Calculated properties

DFT (PBEsol) gives W16AgAu (C2/m, #12) (remark: without LO-TO splitting) an ω_max(Γ) of 210 1/cm.

TM predicts that ZnGeN2 (R-3m, #166) has a theoretical band gap of 0.00 eV. Experimentally, ZnGeN2 (Pna21) has a band gap of 3.4 eV (vapor-liquid-solid grown, photoluminescence).

r2SCAN+D3(BJ) predicts that Mg2SiS4 (P-3m1) (+2% uniaxial strain along [11-20]) has an average electron effective mass of 0.34 m_e.

WC predicts that CoAu5 (Cmmm, #65) (remark: not the ground state) has a total magnetic moment per atom of 0.29 Bohr magnetons per atom.

optB88-vdW gives Zr3NiGe2Si2 (Pmm2) (at 20 GPa) a DOS within ~0.2 eV of EF of 0.374 states/eV per atom.

GFN1-xTB (tight binding) gives ordered Sb0.5P0.5As2Al2 (R3m, #160) a volume of 22.8 Å^3/atom.

rMS-RPBEl gives Fe4PtAl5 (P4/mmm) a DOS within ~0.2 eV of EF of 0.772 states/eV per atom, a spin polarization near the Fermi level of -58.55 % and a maximum spin magnetic moment on a single atom of 0.750 μ_B.

PET-OMat-S+D3(BJ) (machine-learned potential) gives C5H12Cl2N4OZn (P-1, #2) (remark: without LO-TO splitting) an ω_max(Γ) of 3481 1/cm.

SevenNet-0 (machine-learned potential) gives Fe2Ni3Cu (P4/mmm, #123) ((110) in-plane biaxial strain of -1.5%) an energy relative to the unstrained structure of 1.846 meV per atom and an average in-plane stress (tensile positive) of -1.670 GPa.

r2SCAN+SOC gives Li3MgRh4Zn4 (Cm, #8) a theoretical band gap of 0.00 eV.

DFT (LDA) gives fct PtCo (remark: not the ground state) a volume of 12.4 Å^3/atom. Experimentally, it has a volume of 13.34 Å³/atom (diffraction).

DFT (r2SCAN) gives ordered NbW0.5Mo0.5Co4 (P3m1, #156) (remark: doubtful: a missing or small moment may come from starting with too little spin, or none) a C33 of 464.5 GPa and a C44 of 92.44 GPa.

PET-OMAD-S (machine-learned potential) gives Pb2Sn2S3Se (R-3m) (remark: without LO-TO splitting) an ω_max(Γ) of 217 1/cm.

DFT (r2SCAN) predicts that B4N2PBi (Cm) has an enthalpy of formation of 0.03 eV per atom.

rVV10 predicts that Bi4As2O3 (P-3m1, #164) (remark: without LO-TO splitting) has an ω_max(Γ) of 275 1/cm.

hybrid DFT (HSE06) predicts that MgSnF6 (R-3, #148) has a volume of 14.5 Å^3/atom.

hybrid DFT (HSE06) predicts that NaLi2AgI4 (I-42m, #121) has a volume of 36.5 Å^3/atom.

PBEsol+SOC gives CoPt2 (Immm, #71) (++−− spin pattern) a DOS within ~0.4 eV of EF of 1.456 states/eV per atom, a maximum spin magnetic moment on a single atom of 1.739 μ_B, a maximum absolute site-resolved orbital moment m_orb of 0.053 μ_B and a ΔE with respect to the parallel-spin start of 111.5 meV per Co atom.

GAM gives ZnBr2 (I-42d, #122) a theoretical direct band gap of 3.077 eV.

DFT (r2SCAN) predicts that BaRuF6 (R-3m, #166) (remark: doubtful) has an average electron effective mass of 6.66 m_e.

MACE-MPA-0 (machine-learned potential) gives SrGeS3 (Pm-3m, #221) a B0 of 56 GPa.

rVV10 predicts that C2H7NS (Cc, #9) (at p = 4.5 GPa) has a theoretical direct band gap of 4.046 eV.

hybrid DFT (HSE06) predicts that ordered Mg0.2Cd0.4Hg0.4Te (I-4m2, #119) (uniaxially strained by +1% along [001]) has a theoretical direct band gap of 0.985 eV, an energy relative to the unstrained structure of 0.332 meV per atom and a σ_uniaxial (tensile > 0) of 0.261 GPa.

AM05 predicts that BaMgIn3 (I-4m2, #119) has a DOS within ~0.2 eV of EF of 0.325 states/eV per atom.